Calculated properties

As2Se3 [#12], 2D slab, 2 monolayers | PBE0@PBE | ionization energy: 5.75 eV
WO2 [#160], 2D slab, 4 monolayers | PBE | ionization energy: 6.44 eV
HgZnSeTe [R3m], (11-20) surface, 6.5 Å film | r²SCAN | ionization energy: 5.53 eV
rhombohedral Sb2Se3, 2D slab, 2 monolayers | PBE+D4 | ionization energy: 5.16 eV [lab value: Sb2Se3 (orthorhombic, Pbnm setting, Pnma): ionisation energy = 5.13 eV ((100) face, XPS valence band edge and secondary electron cut-off)]
α-GeSe [#62], 2D slab, 3 monolayers | rev-vdW-DF2 | ionization energy: 4.72 eV [lab value: GeSe (orthorhombic layered, Pnma): ionisation energy = 5.48 eV (XPS)]
Ga2AlAsSb2 [#156], (11-20) face, 4.2 Å thick layer | PBE | ionization energy: 4.93 eV
Bi2Te3 [#166], 2D slab, 2 monolayers | HSE06 | ionization energy: 5.20 eV [lab value: Bi2Te3 (R-3m): ionisation energy = 5.3 eV (photoemission threshold)]
SrFe2As2 [#139], (101) face, 3.8 Å thick layer | PBE (remark: doubtful) | ionization energy: 4.42 eV
BiSbS3 [#8], 2D slab, 2 monolayers | HSE06 (remark: doubtful) | ionization energy: 6.34 eV
AlBN2 [P3m1], (11-20) surface, 7.1 Å film | PBEsol | ionization energy: 5.01 eV
chalcopyrite CuAlS2 [I-42d], (110) surface, 7.5 Å film | PBEsol | ionization energy: 5.57 eV
Mg2SSe [P4/mmm], (110) surface, 8.0 Å film | PBEsol | ionization energy: 5.51 eV
Si3GeSn2 [Imm2], (100) surface, 4.2 Å film, hydrogen-capped | RPBE | ionization energy: 4.78 eV
B4N3P [Cm], (010) surface, 5.4 Å film | MS2 | ionization energy: 5.86 eV
InGa2As3 [I-4m2], (100) surface, 8.3 Å film | r²SCAN | ionization energy: 5.10 eV
Sc3AlN4 [#12], (010) face, 7.8 Å thick layer | PBEsol | ionization energy: 3.53 eV
SiO2 [#33], (010) face, 7.1 Å thick layer | PW91 | ionization energy: 8.09 eV [lab value: SiO2 (amorphous): ionisation energy = 9.4 eV]
hydrophilite (CaCl2), (010) face, 16.2 Å thick layer | r²SCAN | ionization energy: 8.15 eV
β-quartz-type BeF2, (10-11) face, 10.0 Å thick layer | PBEsol | ionization energy: 8.86 eV
GeSiCSn [R3m], (11-20) surface, 7.5 Å film | PBE | ionization energy: 4.49 eV
GaSe, 2D slab | PBE+D3(BJ) | ionization energy: 5.82 eV
h-BN-type MgO, (0001) face, 6.3 Å thick layer | HSE06 | ionization energy: 6.67 eV [lab value: MgO (Fm-3m): ionisation energy = 6.7 eV (MIES)]
In5NP3As [Imm2], (010) surface, 4.1 Å film | LDA | ionization energy: 5.17 eV
CdSe, slab cut parallel to the (10-10) plane, thickness of about 11 Å, with substitution of the outermost Se by Te | HSE03 | ionization energy: 5.34 eV
MgZn3S2Se2 [#156], (11-20) face, 4.0 Å thick layer | PBEsol+D3 | ionization energy: 6.13 eV
BaMg2N2 [#10], (110) face, 5.4 Å thick layer | r²SCAN+D4 | ionization energy: 2.29 eV
CdHgSe2 [#156], (11-20) face, 8.7 Å thick layer | LDA | ionization energy: 5.81 eV
TaPO [P21/c], (010) surface, 5.7 Å film | r²SCAN | ionization energy: 4.96 eV
NaBiSeTe [#160], (11-20) face, 8.7 Å thick layer | PW91 | ionization energy: 4.93 eV
3R-WS2 [#160], 2D slab, 3 monolayers | r²SCAN+rVV10 (remark: doubtful) | ionization energy: 5.19 eV [lab value: WS2 (R3m): ionisation energy = 5.74 eV (film, 1 layer)]
CSi7 [#160], (11-20) face, 3.7 Å thick layer | LDA | ionization energy: 5.28 eV
zincblende SnC, (110) face, 7.1-Å-thick slab passivated with hydrogen | PBEsol | ionization energy: 4.56 eV